Compound, Symmetry, Case, Functional, V/N [Å3/atom], lab value
MgY4ScIr2, #166, -, PBE, 22.8, -
Ge3Si2C, #156, +2% biaxial strain in the (11-20) plane, PET-OMat-S (machine-learned potential), 19.1, -
Al, Fm-3m, -, PW91, 16.6, volume 16.60 Å³/atom (diffraction)
ordered FeCuIn0.5Al0.5, #187, -, PBE, 14.0, -
DyY, #187, -, LDA, 28.8, -
ordered Hf0.5Zr0.25Ti0.25N, #10, -, PBE, 11.4, -
GeSiN2O, #1, P1 order with 71% unlike pairs, PBEsol, 12.9, -
Ti2HfCN2, #44, -, PBEsol, 10.3, -